Computed values

At the HSEsol level, Re2P (Pnma) shows a bulk modulus of 355 GPa. When it is measured, the bulk modulus is 304 GPa (powder).